## β-niobium subcarbide
r2SCAN+rVV10 results
cell volume per atom: 14.0 Å³ per atom

## RbBiClF6 (Cm, no. 8), start: HSE06
GW (G₀W₀@HSE06) results
calculated bandgap: 6.31 eV

## CuMnO3 (Im-3, no. 204)
r2SCAN results
calculated bandgap: 0.00 eV

## SrLa2Fe2O7 (I4mm, no. 107)
r2SCAN+U results
largest atomic magnetic moment: 3.87 μB
saturation magnetization: 0.00 T
min(E_non-FM) − E_FM: -276 meV per magnetic atom

## LiCaC2N (P1, no. 1)
PET-MAD, harmonic (on a structure that the potential relaxed and DFT didn't) results
MLIP-predicted lowest ω_opt(Γ) (< 0 if imaginary): 167 cm-1
highest zone-centre mode wavenumber from an ML force field neglecting LO/TO splitting: 1883 cm-1
lowest phonon frequency at cell-doubling wavevectors from a machine-learning potential (negative if imaginary): -7 cm-1
MLIP maximum phonon frequency: 1967 cm-1

## C2H2NI (Cm, no. 8)
r2SCAN+D4 results
magnetic moment per atom: 0.00 μB/atom

## LiYSe2 (I4_1/amd, no. 141)
r2SCAN+D4 results
calculated density: 4.56 g/cm3
decomposition energy (negative if stable): 16 meV atom⁻¹

## MgAl6P6Te (Cmc2_1, no. 36)
r2SCAN results
calculated density: 2.69 g/cm3
cohesive energy per atom: 4.01 eV/atom

## Fe3PdB (Pm-3m)
r2SCAN results
cell volume per atom: 12.1 Å³ per atom

## Mg2FeRuO6 (R3)
r2SCAN+U results
cell volume per atom: 10.2 Å³ per atom

## LuTiSn (I4/mmm, no. 139), nonmagnetic calculation
r2SCAN results
calculated bandgap: 0.00 eV

## RhAsS (P2_13, no. 198)
G₀W₀@r2SCAN (with r2SCAN's spin-orbit coupling added) results
calculated smallest direct gap from G0W0 with spin-orbit coupling: 2.14 eV
calculated minimum direct gap minus fundamental gap from G0W0 with spin-orbit coupling: 0.29 eV

## Zn2AsI (I-42d)
r2SCAN with spin-orbit coupling results
r²SCAN valence-band split-off gap Δ_so: 0.515 eV
r2SCAN spin splitting at the valence band maximum: 0.000 meV
valence-band-edge Rashba constant calculated with r²SCAN: 0.02 eV Å
spin splitting at the bottom of the conduction band with the r2SCAN meta-GGA: 0.000 meV
α_R (CBM, r2SCAN): 0.01 eV Å

## RbSmO2 (R-3m, no. 166)
HSE06 results
remark: 4f levels left out
calculated bandgap: 4.93 eV

## NaClO4 (sodium perchlorate) (F-43m, no. 216)
HSE06 results
calculated E_g (direct): 7.18 eV

## hP16-tungsten triboride (P6_3/mmc, no. 194)
r2SCAN results
cell volume per atom: 9.2 Å³ per atom

## Be3BN3 (P6_3/mmc, no. 194)
r2SCAN results
magnetic moment per atom: 0.00 μB/atom

## Hf9S (P-6m2, no. 187), compare: mixture
RPBE against the same mixture results
RPBE reaction energy for formation from the competing phases: 23 meV atom⁻¹

## TlF3 (Pm-3m)
HSE06 results
calculated E_g (direct): 4.13 eV

## KNi3P2 (P6_3/mmc, no. 194)
r2SCAN results
magnetic moment per atom: 0.00 μB/atom

## InCrCl3 (C2/c, no. 15)
r2SCAN+U results
cell volume per atom: 25.0 Å³ per atom

## K4CrAgAs3 (P2_1/m, no. 11)
r2SCAN+rVV10 results
ΔE_f: -0.46 eV/atom

## CaSc2S4 (Pnma, no. 62)
r2SCANh results
calculated E_g (direct): 2.26 eV
calculated density: 2.95 g/cm3
decomposition energy (negative if stable): -6 meV atom⁻¹

## K2FeAs2 (Ibam, no. 72)
r2SCAN results
magnetic moment per atom: 0.00 μB/atom

## U3Co3Sb4 (I-43d, no. 220)
r2SCAN results
cell volume per atom: 20.6 Å³ per atom

## LiMgVO4 (Cmcm, no. 63)
r2SCAN results
calculated E_g (direct): 3.96 eV
experiment: band gap = 3.43 eV (powder, UV-Vis diffuse reflectance)

## HfCuGe2 (P4/nmm, no. 129)
r2SCAN results
ΔE_f: -0.41 eV/atom

## PtSi4P2 (Cm, no. 8)
HSE06 results
calculated E_g (direct): 1.33 eV
calculated density: 5.12 g/cm3
decomposition energy (negative if stable): 28 meV atom⁻¹

## Be2SiON2 (I-4m2, no. 119)
r2SCAN results
magnetic moment per atom: 0.00 μB/atom

## La2NiCuZn2 (Pmc2_1, no. 26)
PBE results
cell volume per atom: 20.5 Å³ per atom

## Mn7S2Cl10 (P-3m1)
r2SCAN+U+rVV10 results
remark: the magnetic order is undecided
largest atomic magnetic moment: 4.50 μB
saturation magnetization: 0.14 T

## Sr2Mn2As2O (Pccm, no. 49)
r2SCAN results
largest atomic magnetic moment: 4.02 μB
saturation magnetization: 0.00 T
min(E_non-FM) − E_FM: -439 meV per magnetic atom